Calculated properties

wurtzite silicon carbide (10-10) surface, H-terminated 8.0 Å slab by r2SCAN+rVV10 => conduction band minimum below the vacuum level 1.83 eV
CdSiAs2 (cadmium silicon arsenide), (11-20) thin film, thickness ≈ 8 Å, indices referred to the ordered cell, Bi substituted for the outermost As by HSEsol => conduction band minimum below the vacuum level 4.13 eV
SnSiGe2 (P63mc), (10-10) surface, 14.3 Å film, hydrogen-capped by BLYP => conduction band minimum below the vacuum level 3.78 eV
HgCd2ZnO4 (11-20) surface (P3m1, #156), 8.7 Å thick film by PBEsol => conduction band minimum below the vacuum level 5.12 eV
ilmenite nickel titanate (0001) surface (R-3, #148), 18.1 Å thick film by r²SCAN (remark: not the ground state) => conduction band minimum below the vacuum level 7.01 eV
rutile hafnium oxide (100) surface, 4.9 Å thick film by PBE => conduction band minimum below the vacuum level 3.46 eV [expt.: HfO2 (phase not stated): electron affinity 2.7 eV]
VOCl (vanadium(III) oxychloride) (Pmmn, #59), freestanding sheet, thickness of 2 layers by LDA+U => conduction band minimum below the vacuum level 5.21 eV
CdZnTe2 (R3m), (11-20) surface, 8.8 Å film by PBEsol => conduction band minimum below the vacuum level 3.64 eV
WSeTe (P-3m1, #164), freestanding sheet, thickness of 3 layers by PBE (remark: doubtful) => conduction band minimum below the vacuum level 3.40 eV
diamond-cubic germanium (111) surface, H-terminated 6.7 Å slab by HSE06 => conduction band minimum below the vacuum level 3.78 eV
PbBr2 (lead bromide) (Pnma, #62), freestanding sheet, thickness of 2 layers by HSE06@PBE => conduction band minimum below the vacuum level 4.03 eV
Li2BiNbO6 (11-20) surface (R-3, #148), 10.5 Å thick film by BLYP => conduction band minimum below the vacuum level 6.14 eV
Ga2Al3P3As2 (Imm2), (100) surface, 7.9 Å film by PBE0@PBE => conduction band minimum below the vacuum level 3.60 eV
LiSbO2 (P4mm), sheet, 1 layer by rVV10 (remark: doubtful) => conduction band minimum below the vacuum level 3.37 eV
GeBi2Te4 (R3m), sheet, 1 layer by rev-vdW-DF2 (remark: doubtful) => conduction band minimum below the vacuum level 5.03 eV
WSSe (R3m, #160), freestanding sheet, thickness of 2 layers by PBE+D3(BJ) (remark: doubtful) => conduction band minimum below the vacuum level 4.68 eV
SiO2 (silica) (Cc, #9), (010) surface, 4.4 Å thick film by PBEsol => conduction band minimum below the vacuum level 2.52 eV [expt.: SiO2 (amorphous): electron affinity 0.9 eV (298 K)]
α-gallium oxide (0001) surface (R-3c, #167), 4.5 Å thick film by PBEsol => conduction band minimum below the vacuum level 3.81 eV [expt.: Ga2O3 (C2/m): electron affinity 4 eV (approximate)]
Ga3PAsSb (P3m1), (11-20) surface, 8.1 Å film by PBE => conduction band minimum below the vacuum level 3.84 eV
MgAl2H8 (magnesium alanate) (P-3m1, #164), freestanding sheet, thickness of 2 layers by SCAN => conduction band minimum below the vacuum level 2.90 eV
InGaSe2 (R3m, #160), freestanding sheet, thickness of 4 layers by SCAN (remark: doubtful) => conduction band minimum below the vacuum level 4.30 eV
Li3PS4 (lithium thiophosphate) (I-42m, #121), (100) surface, 13.9 Å thick film by PW91 => conduction band minimum below the vacuum level 3.30 eV
wurtzite gallium nitride (10-10) surface (P63mc, #186), 11.0 Å thick film by HSE06@PBE => conduction band minimum below the vacuum level 3.68 eV [expt.: electron affinity 4.06 eV ((10-10) face, scanning tunnelling spectroscopy in vacuum)]
CuGaS2 (copper gallium sulfide) (P3m1, #156), (11-20) surface, 7.6 Å thick film by PBE => conduction band minimum below the vacuum level 4.32 eV